Calculated properties

- Be1 Cd1 Ge2 P4 (space group I-4): HSE06 calculated least direct gap 2.01 eV
- Cd1 Cu2 Ge1 S2 Se2 (space group C2): HSE06 calculated least direct gap 1.20 eV
- Ca1 O6 P2 (space group P2_1/c): r²SCAN calculated least direct gap 6.39 eV
- Al1 Cd2 Cu1 Te4 (space group Pmn2_1): HSE06+D3 calculated least direct gap 2.05 eV, calculated band gap with spin-orbit coupling 1.79 eV, density 5.77 g/cm³, energy above competing phases 14 meV/atom
- La1 N3 Ta1 (space group P2_1/c): HSE06 calculated least direct gap 1.54 eV, calculated band gap with spin-orbit coupling 1.43 eV
- Cu1 Hg1 In1 Te3 (space group Cm): HSE06+D3 calculated least direct gap 0.69 eV, calculated band gap with spin-orbit coupling 0.47 eV, density 6.94 g/cm³, energy above competing phases 7 meV/atom
- Be1 Se4 Zn3 (space group I-42m): HSE06+D3 calculated least direct gap 3.13 eV, calculated band gap with spin-orbit coupling 2.98 eV, density 5.26 g/cm³, energy above competing phases 11 meV/atom
- Cd3 O8 Ta2 (space group C2/c): HSE06 calculated least direct gap 4.17 eV
- Ge1 Pb4 Te5 (space group R-3m): HSE06 calculated least direct gap 0.97 eV
- NaBiO2 (space group C2/c): HSE06 calculated least direct gap 2.00 eV
- O6 Ti1 Zr2 (space group P4_2/mnm): r²SCAN calculated least direct gap 3.03 eV
- 3C-SiC (space group F-43m): r²SCAN calculated least direct gap 5.06 eV; vs lab value: smallest direct gap 6.0 eV (cubic, 300 K)
- O5 Si1 Sn3 (space group P2_1): HSE06 calculated least direct gap 2.64 eV, calculated band gap with spin-orbit coupling 2.26 eV
- Ba3 O4 Sn1 (space group Pmn2_1): HSE06 calculated least direct gap 3.57 eV
- Hg1 Mg1 Se2 (space group I-42d): HSE06 calculated least direct gap 1.69 eV, calculated band gap with spin-orbit coupling 1.58 eV
- Ba1 O1 S1 Zn1 (space group P6_3mc): HSE06 calculated least direct gap 3.62 eV, calculated band gap with spin-orbit coupling 3.59 eV; vs lab value: Ba1 O1 S1 Zn1 (orthorhombic): band gap 3.9 eV
- sulvanite-type Cu3VSe4: r²SCAN calculated least direct gap 1.34 eV
- O11 Sr4 V4 (space group C2): HSE06 calculated least direct gap 2.76 eV
- C1 N4 Si2 (space group Aea2): HSE06 calculated least direct gap 5.82 eV
- cubic BaZrO3: HSE06 calculated least direct gap 4.98 eV, density 6.23 g/cm³, energy above competing phases -48 meV/atom; vs lab value: smallest direct gap 4.89 eV (cubic perovskite, UV-visible transmittance), density 6.26 g/cm³ (cubic, theoretical (X-ray) density)
- Bi1 S3 Sc1 (space group R3c): HSE06 calculated least direct gap 2.46 eV, calculated band gap with spin-orbit coupling 1.61 eV
- O7 P2 Si1 (space group P6_3/m): HSE06 calculated least direct gap 8.19 eV, density 2.87 g/cm³, energy above competing phases -35 meV/atom; vs lab value: O7 P2 Si1 (AIII, monoclinic, P21/c): density 3.046 g/cm³ (single crystal, X-ray density, X-ray diffraction)
- As3 In5 Se3 (space group Pmm2): HSE06 calculated least direct gap 0.86 eV, calculated band gap with spin-orbit coupling 0.83 eV, density 5.24 g/cm³, energy above competing phases 10 meV/atom
- Ga4 Sb2 Sn1 Te1 (space group I-42m): HSE06 calculated least direct gap 0.79 eV